Simulation summary

cubic Laves phase Zn2Hf was studied in r²SCAN+D3, where its E_form equals -0.3 eV per atom.

As measured, CuKF3 (I4/mcm) has a = 5.855, c = 7.846 Å (tetragonal perovskite, 295 K). perovskite CuKF3 (I4/mcm) was studied in vdW-DF-cx, where its lattice parameter along the a axis equals 5.688 angstrom and its cell parameter along the c axis equals 8.039 angstrom.

Experimentally, MnHoO3 (P63cm) has a volume of 12.43 Å³/atom (diffraction). Within LDA, hexagonal MnHoO3 (P63cm) is found to have a volume of 12 Å³ per atom.

Measurements on AgMg (Pm-3m) find a = 3.32 Å (B2). Within PBE, B2 AgMg (Pm-3m) is found to have a lattice parameter along the a axis of 3.335 angstrom.

Within revPBE+D3, pyrochlore Hf2La2O7 (Fd-3m) is found to have a highest zone-center phonon frequency with LO-TO splitting of 744 cm-1.

Within r²SCAN+D4, half-Heusler CoTiSb is found to have a magnetic moment of 0.0 μB per atom.

In experiments on PdS2 (Pbca), the volume is 18.99 Å³/atom (diffraction). Within r²SCAN+D4, orthorhombic PdS2 (Pbca) is found to have a volume of 19 Å³ per atom.

Within r2SCAN, CsOH (Cmc21) is found to have a theoretical minimum vertical gap between the valence and conduction bands of 4.54 eV.

Measurements on YNaTe4O10 (P42/nbc) find a volume of 16.82 Å³/atom (298 K, diffraction). Within HSE06+D3, YNaTe4O10 (P42/nbc) is found to have a volume of 16 Å³ per atom.

YbFe2O4 (ytterbium iron oxide) (R-3m) was studied in revPBE+D3 (remark: D3 may have made this false), where its μ_spin(Yb) equals 0.47 μB, its μ_spin(Fe) equals 3.34 μB and its μ_spin(O) equals 0.17 μB.

Within LDA, monoclinic Mo3Al2O12 is found to have a volume of 14 Å³ per atom.

Experiment gives FeCO3 (R-3c) a refractive index of 1.789 (calcite type, geometric mean of ordinary (twice) and extraordinary indices) and a size of the birefringence of 0.24 (siderite, at 589 nm). siderite (FeCO3) (R-3c) was studied in revPBE (remark: of the electrons alone, at long wavelengths), where its RI equals 2.17 and its birefringence δ equals 0.414.

LaSbS2Br2 (P21/c) was studied in BLYP (remark: it relaxed far from the starting structure), where its lattice parameter along the a axis equals 8.879 angstrom, its b equals 9.555 angstrom, its cell parameter along the c axis equals 23.598 angstrom and its lattice angle β equals 107.95 °.

Experimentally, TiYO3 (Pnma) has an ordered moment of 0.753 μB (for Ti, 2 K, neutron powder diffraction). GdFeO3-type TiYO3 was studied in PBE0, where its μ_spin(Ti) equals 0.67 μB.

Experiment gives CrSb2 (Pnnm) a volume of 22.59 Å³/atom (diffraction). Within optB86b-vdW, CrSb2 (Pnnm) is found to have a volume of 23 Å³ per atom.

Experimentally, Re2P (Pnma) has a = 5.54, b = 2.939, c = 10.04 Å (diffraction, on the paper's own axes). Re2P (rhenium phosphide) (Pnma) was studied in optB88-vdW, where its lattice parameter along the a axis equals 5.572 angstrom, its b equals 2.969 angstrom and its cell parameter along the c axis equals 10.149 angstrom.